Computed values

MACE-MPA-0 (machine-learned potential) predicts that rhombohedral NaSrCaInBr6 (space group R3) has a volume of 36.3 Å³/atom. DFT-HSE06 predicts that orthorhombic ScPt2Ni (space group Cmmm) has a net moment of 0.20 μB/atom. DFT-HSE06 gives CdHg2SnTe4 (space group I-4) (on the lattice of CdHg2ZnTe4) a computed smallest direct gap of 1.580 eV. DFT-PBEsol predicts that orthorhombic Nb5Ni (space group Cmmm) (at 20 gigapascals) has a volume of 15.0 Å³/atom. Experiment gives Nb5Ni (Fd-3m) at ambient pressure a volume of 16.44 Å³/atom (diffraction). DFT-r2SCAN predicts that chalcopyrite ZnSiAs2 (space group I-42d) (at 2 GPa) (remark: without LO-TO splitting) has a top optical phonon of 407 cm-1. MACE-MPA-0 (machine-learned potential) gives tetragonal BaLaV2O5 (space group P4/mmm) a bulk modulus of 116 GPa. DFT-r2SCAN gives rhombohedral CoPtH6 (space group R-3) a volume of 7.1 Å³/atom. DFT-HSE06 gives cubic TiIrRhCu (space group F-43m) a density of states within about 0.2 eV of the Fermi level of 0.462 states/eV per atom and a mean Fermi velocity of 5.980 10⁵ m/s. DFT-PBEsol predicts that cubic NbMnRuIr (space group F-43m) (+1% (111) biaxial strain, out-of-plane dimension fixed) (remark: without LO-TO splitting) has a top optical phonon of 225 cm-1. DFT-PBEsol predicts that Nb2RhSi2 (space group P4/mbm) has an elastic constant C33 of 256.9 GPa, an elastic constant C44 of 138.4 GPa, a Poisson's ratio (Hill average) of 0.296, a longitudinal speed of sound in a polycrystal of 6.771 km/s, a transverse speed of sound in a polycrystal of 3.644 km/s and an elastic Debye temperature of 494.2 K. DFT-r2SCAN predicts that ZrGe (space group Fm-3m) has a phonon-limited resistivity at 300 K of 28.5 μΩ cm. In experiments on ZrGe (Pnma), the resistivity is 61.8 μΩ cm (298 K). DFT-PBEsol predicts that tetragonal Al3N2As (space group I-4m2) (in the unit cell of Al3N2P) has a lowest optical phonon at the zone centre (negative if imaginary) of 127.2 cm⁻¹. evGW0@r²SCAN gives stannite copper cadmium germanium selenide (space group I-42m) ((001)-plane biaxial strain: -3.6%) a computed band gap of 0.47 eV. Measurements on unstrained Cu2CdGeSe4 (tetragonal stannite, I-42m) find a band gap of 1.2 eV (single crystal, 300 K, optical absorption). r²SCAN+SOC predicts that K5AuBr4 (space group C2/m) has a computed smallest direct gap of 3.664 eV. DFT-HSE06 predicts that tetragonal Na2InGaSe4 (space group I-4) (remark: without LO-TO splitting) has a top optical phonon of 248 cm-1. DFT-PBEsol predicts that rhombohedral Sc4S (space group R-3m) has a bulk modulus of 65 GPa. DFT (LDA) predicts that tetragonal LaPdInGa2 (space group I-4m2) has a volume of 19.8 Å³/atom. DFT-r2SCAN predicts that orthorhombic zinc gallate (ZnGa2O4) (space group Cmcm) has a hole mass (harmonic mean over directions) of 1.389 m_e. TM gives tetragonal YAu2In (space group I4/mmm) a volume of 20.5 Å³/atom. In the lab, YAu2In (Fm-3m) shows a volume of 20.58 Å³/atom (diffraction). DFT-r2SCAN gives trigonal silver aluminum diselenide (AgAlSe2) (space group P3m1) ((0001)-plane biaxial strain: -1%) a strain normal to the (0001) plane of 0.542 %. PET-OMAD-S (machine-learned potential) gives orthorhombic SnSi5Ge4 (space group Imm2) a longitudinal speed of sound in a polycrystal of 5.596 km/s, a transverse speed of sound in a polycrystal of 3.222 km/s and an elastic Debye temperature of 378.7 K. rVV10 predicts that Pb2Br2ICl (space group Pm) has a highest zone-centre vibration of the computed cell of 154.4 cm⁻¹. DFT-HSE06 gives monoclinic gadolinium niobate (GdNbO4) (space group P2/c) a largest spin moment on one atom of 6.944 μB. DFT-r2SCAN predicts that rhombohedral Mg3S2Se (space group R3m) has an energy of formation of -1.59 eV/atom. SCAN+rVV10 predicts that cubic TiRh4Pt (space group F-43m) has an energy of formation of -0.11 eV/atom. DFT-PBEsol gives triclinic Mg2ScWS5O (space group P1) a density of states within about 0.4 eV of the Fermi level of 0.364 states/eV per atom, a shear modulus (Hill average) of 39.30 GPa, a Young's modulus (Hill average) of 101.4 GPa, a highest zone-centre vibration of the computed cell of 566.3 cm⁻¹, an energy of mixing from Mg2ScWO6 and Mg2ScWS6 in the R3 structure of 52.35 meV/atom and a Poisson's ratio (Hill average) of 0.291. r²SCAN+rVV10 predicts that Mg2CoSn (space group P63/mmc) (-2% uniaxial strain along [11-20]) has a volume of 17.8 Å³/atom. vdW-DF-cx predicts that orthorhombic Mo3B4 (space group Immm) has a density of states within about 0.2 eV of the Fermi level of 0.442 states/eV per atom. HSE06+D3 gives monoclinic sulfur mononitride (NS) (space group P21/c) (at 6 gigapascals) (remark: doubtful: a label or description may not fit the structure that was computed) a lattice constant a of 4.225 Å, a lattice constant b of 4.363 Å and a lattice constant c of 6.492 Å. In the lab, NS (P21/c) shows a = 4.485, b = 3.767, c = 8.452 Å (143 K, on the paper's own axes). DFT-HSE06 predicts that tetragonal MgYSn2 (space group P4/mmm) ([001], [110] shear strain component = +0.75%) (remark: without LO-TO splitting) has a top optical phonon of 208 cm-1. DFT-r2SCAN gives monoclinic tungsten pentafluoride (WF5) (space group C2/c) ((001)-plane biaxial strain: +1.2%) a computed band gap of 0.00 eV. N12 gives orthorhombic In4NP2Bi (space group Pmm2) an energy of formation of 0.15 eV/atom.